HSE06 hybrid DFT run on B4PAs2Sb [Pmm2], neutral P interstitial, 64-atom cell finished: calculated largest energy gap near the Fermi level = 0.842 eV, calculated highest occupied to lowest unoccupied eigenvalue gap = 0.281 eV, net spin magnetic moment per cell = 1 μ_B, highest spin magnetic moment among all atomic sites = 0.103 μ_B
r2SCANh run on CsFH2Na2 [Immm, no. 71], neutral F monovacancy (V_F), 30-atom host supercell finished: calculated largest energy gap near the Fermi level = 1.907 eV, calculated highest occupied to lowest unoccupied eigenvalue gap = 1.193 eV, net spin magnetic moment per cell = 1 μ_B, highest spin magnetic moment among all atomic sites = 0.024 μ_B
HSE06 hybrid DFT run on alpha-V2O5 [Pmmn], Au substituting for V, 1 in 8 (remark: doubtful) finished: calculated largest energy gap near the Fermi level = 0.972 eV [experiment: undoped V2O5 (orthorhombic, Pmmn): optical gap 2.2 eV (single crystal, optical absorption edge)]
DD-r2SCANH run on ordered Mg0.25Cd0.5Hg0.25Se [Pmm2, no. 25] finished: calculated largest energy gap near the Fermi level = 1.444 eV, calculated highest occupied to lowest unoccupied eigenvalue gap = 1.444 eV
DD-r2SCANH run on CN2OSn2 [Pccn, no. 56], Cl dopant on an O site (Cl_O), 1-in-8 replacement finished: calculated largest energy gap near the Fermi level = 1.526 eV, calculated highest occupied to lowest unoccupied eigenvalue gap = 1.526 eV, net spin magnetic moment per cell = 1 μ_B, highest spin magnetic moment among all atomic sites = 0.073 μ_B
HSE06 hybrid DFT run on F2MgMn2O8P2 [P-1, no. 2] finished: calculated largest energy gap near the Fermi level = 3.136 eV, calculated highest occupied to lowest unoccupied eigenvalue gap = 3.136 eV, highest spin magnetic moment among all atomic sites = 3.530 μ_B
HSE06 hybrid DFT run on Ag2ZnGeTe4 [I-4], Bi substituting for Te, 1 in 16 finished: calculated largest energy gap near the Fermi level = 0.435 eV, calculated highest occupied to lowest unoccupied eigenvalue gap = 0.000 eV
HSE06 hybrid DFT run on cobalt pyrophosphate [P21/c, no. 14], neutral O monovacancy (V_O) (site 1 of 4), 44-atom host supercell (remark: not the ground state) finished: calculated largest energy gap near the Fermi level = 4.410 eV, calculated highest occupied to lowest unoccupied eigenvalue gap = 4.410 eV, net spin magnetic moment per cell = 24 μ_B, highest spin magnetic moment among all atomic sites = 2.733 μ_B
HSE06 hybrid DFT run on ordered PbS0.5Se0.25Te0.25 [C2, no. 5] finished: calculated largest energy gap near the Fermi level = 0.901 eV, calculated highest occupied to lowest unoccupied eigenvalue gap = 0.901 eV
HSE06 hybrid DFT run on CuGa4InSe8 [P-42m, no. 111] finished: calculated largest energy gap near the Fermi level = 1.344 eV, calculated highest occupied to lowest unoccupied eigenvalue gap = 1.344 eV
PBEsol+D3(BJ) run on chalcopyrite silver gallium selenide finished: calculated largest energy gap near the Fermi level = 0.434 eV, calculated highest occupied to lowest unoccupied eigenvalue gap = 0.434 eV [experiment: band gap 1.8 eV (chalcopyrite, 298 K, direct)]
HSE06 hybrid DFT run on Al4CN2O [I-42m], neutral N vacancy, 40-atom cell finished: calculated largest energy gap near the Fermi level = 2.451 eV, calculated highest occupied to lowest unoccupied eigenvalue gap = 0.000 eV
HSE06 hybrid DFT run on Pb3S2Se [P4/mmm, no. 123] finished: calculated largest energy gap near the Fermi level = 0.814 eV, calculated highest occupied to lowest unoccupied eigenvalue gap = 0.814 eV
HSE06 hybrid DFT run on SiN2 [Pa-3], W substituting for Si, 1 in 16 finished: calculated largest energy gap near the Fermi level = 2.330 eV, calculated highest occupied to lowest unoccupied eigenvalue gap = 1.724 eV, net spin magnetic moment per cell = 2 μ_B, highest spin magnetic moment among all atomic sites = 1.086 μ_B
HSE06+D3(BJ) run on Hf3S7Se3Sn2 [P3m1, no. 156] finished: calculated largest energy gap near the Fermi level = 1.136 eV, calculated highest occupied to lowest unoccupied eigenvalue gap = 1.136 eV
HISS run on chromium triiodide, ultrathin sheet finished: calculated largest energy gap near the Fermi level = 2.297 eV, calculated highest occupied to lowest unoccupied eigenvalue gap = 2.297 eV, highest spin magnetic moment among all atomic sites = 3.347 μ_B
r2SCAN+rVV10 run on AgAlSe4Sn [I-4, no. 82] finished: calculated largest energy gap near the Fermi level = 1.595 eV, calculated highest occupied to lowest unoccupied eigenvalue gap = 1.595 eV [experiment: AgAlSe4Sn (tetragonal): band gap 1.85 eV]
PBEsol+SOC run on Co3Se4O10Cl2 [C2/m], In substituting for Co (site 1 of 2), 1 in 6 (remark: doubtful) finished: calculated largest energy gap near the Fermi level = 0.741 eV
HSE06+D3(BJ) run on ordered ReS0.5Te1.5 [P-1, no. 2] finished: calculated largest energy gap near the Fermi level = 0.481 eV, calculated highest occupied to lowest unoccupied eigenvalue gap = 0.481 eV
HSE06 hybrid DFT run on K2CdGeO4 [I-4], Ga substituting for Ge, 1 in 4 finished: calculated largest energy gap near the Fermi level = 3.156 eV, calculated highest occupied to lowest unoccupied eigenvalue gap = 0.482 eV, net spin magnetic moment per cell = 1 μ_B, highest spin magnetic moment among all atomic sites = 0.195 μ_B
SG4 run on Rh2O3(II)-type alumina finished: calculated largest energy gap near the Fermi level = 5.472 eV, calculated highest occupied to lowest unoccupied eigenvalue gap = 5.472 eV [experiment: Al2O3 (phase not stated): band gap 9.2 eV]
OFR2 run on AgF6Na [R-3, no. 148], Mg dopant on a Na site (Mg_Na), 1-in-4 replacement finished: calculated largest energy gap near the Fermi level = 0.808 eV, calculated highest occupied to lowest unoccupied eigenvalue gap = 0.000 eV
HSE06 hybrid DFT run on BiCsSTe [R3m, no. 160], neutral Cs monovacancy (V_Cs), 28-atom host supercell finished: calculated largest energy gap near the Fermi level = 1.852 eV, calculated highest occupied to lowest unoccupied eigenvalue gap = 0.000 eV
HSE06 hybrid DFT run on AgFr5Sb2 [R-3m, no. 166] finished: calculated largest energy gap near the Fermi level = 0.740 eV, calculated highest occupied to lowest unoccupied eigenvalue gap = 0.740 eV
M08-HX run on AlAsIn2P2 [P3m1, no. 156], neutral Al antisite on the In site (Al_In) (site 3 of 4), 48-atom host supercell finished: calculated largest energy gap near the Fermi level = 3.642 eV, calculated highest occupied to lowest unoccupied eigenvalue gap = 3.642 eV
HSE06 hybrid DFT run on chalcopyrite BCuSe2 [I-42d, no. 122] finished: calculated largest energy gap near the Fermi level = 2.395 eV, calculated highest occupied to lowest unoccupied eigenvalue gap = 2.395 eV
HSE06 hybrid DFT run on high-pressure hexagonal lithium carbonate, Mg dopant on a Li site (Mg_Li), 1-in-12 replacement finished: calculated largest energy gap near the Fermi level = 5.429 eV, calculated highest occupied to lowest unoccupied eigenvalue gap = 0.000 eV [experiment: undoped Li2CO3 (C2/c): optical gap 7.5 eV (roughly, between 7.1 and 7.6 eV by the onset's assumed shape, at 295 K, by reflection electron energy loss spectroscopy)]
r2SCAN+D3(BJ)-ATM run on CdSTe2Zn2 [P3m1, no. 156], neutral Cd monovacancy (V_Cd), 24-atom host supercell finished: calculated largest energy gap near the Fermi level = 1.809 eV, calculated highest occupied to lowest unoccupied eigenvalue gap = 0.000 eV
r2SCANh run on lithium superoxide [P21/c, no. 14] finished: calculated largest energy gap near the Fermi level = 4.419 eV, calculated highest occupied to lowest unoccupied eigenvalue gap = 1.509 eV
HSE06 hybrid DFT run on antimony telluride [Fdd2, no. 43], Sn dopant on a Sb site (Sn_Sb), 1-in-12 replacement finished: calculated largest energy gap near the Fermi level = 0.306 eV, calculated highest occupied to lowest unoccupied eigenvalue gap = 0.000 eV [experiment: undoped Sb2Te3 (phase not stated): band gap 0.3 eV (thermal gap, slowly crystallized samples; zero gap also reported)]
PBEsol+D3 run on ordered Al0.5Ga0.5N [P3m1, no. 156], neutral Al monovacancy (V_Al) (site 1 of 2), 32-atom host supercell finished: calculated largest energy gap near the Fermi level = 1.556 eV, calculated highest occupied to lowest unoccupied eigenvalue gap = 0.000 eV
HISS run on α-cristobalite silica, Pt dopant on a Si site (Pt_Si), 1-in-8 replacement finished: calculated largest energy gap near the Fermi level = 3.375 eV, calculated highest occupied to lowest unoccupied eigenvalue gap = 2.382 eV, net spin magnetic moment per cell = 2 μ_B, highest spin magnetic moment among all atomic sites = 0.946 μ_B [experiment: undoped SiO2 (quartz, P3121): band gap 9.0 eV (approximate)]